When the (11-20) AlInAsSb surface in P3m1, No. 156 (6.4 Å slab) is calculated with PBE, the valence band maximum below the vacuum level is 4.8 eV. When the (11-20) Ga2NAs surface in P3m1, No. 156 (7.1 Å slab) is calculated with PBEsol, the valence band maximum below the vacuum level is 5.0 eV. When AlAs (F-43m) is measured, the ionisation energy is 6 eV. We ran SCAN on the (110) AlAs surface (10.1 Å slab) and found that its valence band maximum below the vacuum level is 5.6 eV. Measurements on the (110) surface of InP (F-43m) find an ionisation energy of 5.69 eV ((110) face, photoelectric threshold). We ran PBE on the (110) InP surface (10.4 Å slab) and found that its valence band maximum below the vacuum level is 5.2 eV. When the (010) Ta2O5 surface in Cmmm, No. 65 (6.6 Å slab) is calculated with HSE06@PBE, the valence band maximum below the vacuum level is 6.9 eV. When the (001) rock-salt LiBr surface in Fm-3m, No. 225 (13.8 Å slab) is calculated with HSE06@PBE, the valence band maximum below the vacuum level is 7.4 eV. We ran rVV10 on a two-dimensional structure of SnGeSb4Te8 in Cm, No. 8 (layer number N = 1) (remark: doubtful) and found that its valence band maximum below the vacuum level is 4.7 eV. When CaF2 (Fm-3m) is measured, the ionisation energy is 11.96 eV (printed as work function, counted from valence band top). When the (111) cubic CaF2 surface (15.9 Å slab) is calculated with HSE06@PBE, the valence band maximum below the vacuum level is 9.9 eV. We ran vdW-DF-cx on a two-dimensional structure of WSSe in R3m, No. 160 (3-layer-thick film) (remark: doubtful) and found that its valence band maximum below the vacuum level is 3.8 eV. We ran PW91 on a two-dimensional structure of tetragonal PbO (layer number N = 1) and found that its valence band maximum below the vacuum level is 4.6 eV. We ran LDA on a two-dimensional structure of Ga2SeS in R3m, No. 160 (layer number N = 1) (remark: doubtful) and found that its valence band maximum below the vacuum level is 6.0 eV. When the (010) surface of Sc2GeHfO7 in Cm (8.8 Å film) is calculated with r2SCAN+rVV10, the valence band maximum below the vacuum level is 7.0 eV.